crystal & symmetry & case & expt. & theory & theoretical band gap [eV] \\
\hline
Nb3Mo3PtAl & Pmm2 & - & - & DFT (r2SCAN) & 0.0 \\
Rb2Ca2AsSb & P4mm & - & - & hybrid DFT (HSE06) & 2.0 \\
TiNbGe & P4/nmm & - & - & hybrid DFT (HSE06) & 0.0 \\
Mg3ZnSi2O8 & P-3m1 & - & - & hybrid DFT (HSE06) & 6.0 \\
W3NbC4 & P-6m2 & - & - & DFT (r2SCAN) & 0.0 \\
NaLi2Fe3O6 & C2/m & - & - & PBEsol+DMFT & 4.1 \\
LiScAuAl & F-43m & - & - & DFT (LDA) & 0.5 \\
WMoRuNi & Pmm2 & - & - & hybrid DFT (HSE06) & 0.0 \\
In3Al2P3Sb2 & R3m & +1.5% [11-20]/[0001] shear strain & - & hybrid DFT (HSE06) & 0.2 \\
Sr2SbBr & R-3m & - & - & mBEEF & 1.8 \\
ScAuF6 & R-3 & - & - & DFT (r2SCAN) & 0.0 \\
SrSn2S3 & P-3m1 & on the lattice of CaSn2S3 & - & WC & 0.3 \\
Ge7C & Amm2 & +1.6% (001) biaxial strain, out-of-plane dimension fixed & - & GFN1-xTB (tight binding) & 0.0 \\
RaSrSTe & R3m & +2% [0001] uniaxial strain & - & DFT-PBEsol & 1.5 \\
orthorhombic cadmium diphosphide & - & - & CdP2 (P43212): band gap 2.02 eV (single crystal, 293 K) & hybrid DFT (HSE06) & 2.1 \\
Ag2HfBr5Cl & Cm & - & - & r2SCAN+rVV10 & 2.4 \\
AlB2N3 & Imm2 & - & - & MN15 & 6.1 \\
Hf3TiP4 & P3m1 & - & - & r2SCAN-L & 0.0 \\
Mg3ZnO4 & Pmmm & under 8 GPa pressure & - & DD-r2SCANH & 6.8 \\
Rh3Ir & Pm-3m & -3% [001] uniaxial strain & - & hybrid DFT (HSE06) & 0.0 \\
fluorite-type mercuric fluoride & - & - & - & hybrid DFT (HSE06) & 2.9 \\
Al2BP3 & P3m1 & - & - & DFT-PBEsol & 0.8 \\
ZnCd5S2Te4 & P3m1 & - & - & DFT-PBEsol & 0.2 \\
Al3P2As & Imm2 & - & - & HSE12s & 2.1 \\